Cu2Zn(SO3)2·2H2O (P21/c): calculated and measured properties

### Volume
| source | value | notes |
|---|---|---|
| r2SCAN | 10.35 Å³/atom | calculated |
| measured | 10.44 Å³/atom | 293 K, diffraction |